Computed values

Task: estimate the HSE06+D3(BJ) result for HfTeSe (C2/m, no. 12) (pressurized to 4 GPa).
Answer: atomic volume 24 Å³ per atom

Task: estimate the EAM (force field) result for Ti₃Co₆Ni₂Pt (C2/m, no. 12).
Answer: modulus of rigidity (Hill average) 54.09 GPa, VRH Young's modulus 145.6 GPa, Γ-point frequency of the computational cell's topmost phonon branch 327.1 cm^-1, enthalpy of mixing ΔH_mix from the P4/mmm end members TiCo₂Pt and TiCo₂Ni -0.273 meV atom⁻¹, polycrystalline Poisson's ratio ν (Hill average) 0.346 and longitudinal sound speed in the polycrystalline material 5.118 km s⁻¹

As measured, Al2Te3 (phase not stated) has a band gap of 2.4 eV.
Q: What does TPSSh give for Al2Te3 (Cc)?
A: The theoretical E_gap is 2.2 eV.

Q: What does DFT (LDA) give for BS (P-3m1)?
A: The atomic volume is 13 Å³ per atom.

Task: estimate the DFT-PBEsol result for CaZn₂Ge₂ (C2/m, no. 12) (at the lattice parameters of SrZn₂Ge₂) (remark: doubtful).
Answer: λ 0.273 and electron mean free path at 300 K 11.55 nm

Task: estimate the r2SCAN+D3(BJ) result for Sc₂SbAsO₆ (R3m, no. 160).
Answer: directional harmonic mean hole mass ⟨1/m_h*⟩⁻¹ 1.806 m_0

When unstrained CoPt (P4/mmm) is measured, a = 2.691, c = 3.684 Å (diffraction). When unstrained CoPt (phase not stated) is measured, the density is 15.74 g/cm³ (annealed, partially ordered).
Task: estimate the DFT-r2SCAN result for fct CoPt (-1% [001] uniaxial strain).
Answer: lattice constant a 2.682 Å, unit-cell edge length c 3.693 Å, mass per unit volume 15.88 g/cc, mean nearest-neighbour distance 2.647 Å, minimum first-shell distance around Pt 2.647 Å and longest Pt bond length in the first coordination shell 2.682 Å

Q: What does HSEsol give for YTaAs (I4/mmm, no. 139) (ε_biax = +0.75% in the (001) plane)?
A: The lowest zone-center optical phonon frequency (negative if imaginary) is 124.6 cm^-1.

Task: estimate the DFT-PBEsol result for Sc₄PSe₃ (Pm3̄m, no. 221) (remark: doubtful).
Answer: mean density of states in a window of roughly ±0.2 eV centred on E_F 0.469 states/eV per atom

Task: estimate the DFT-HSE06 result for PtPd₅ (P6̄m2, no. 187) (remark: doubtful: it includes the strain energy of another functional's geometry).
Answer: formation enthalpy 0.0 eV/atom

When unstrained ZnWO4 (P2/c) is measured, the refractive index is 2.19 (single crystal, at 633 nm).
Task: estimate the DFT-r2SCAN result for ZnWO₄ (P2/c, no. 13) (+2.4% [001] uniaxial strain).
Answer: lowest zone-center optical phonon frequency (negative if imaginary) 84.14 cm^-1, relative permittivity ε_r (electronic contribution, averaged over directions) 4.930 and n_∞ (orientational average) 2.220

Task: estimate the vdW-DF3-opt1 result for BSF (P2₁/m, no. 11).
Answer: lowest zone-center optical phonon frequency (negative if imaginary) 85.61 cm^-1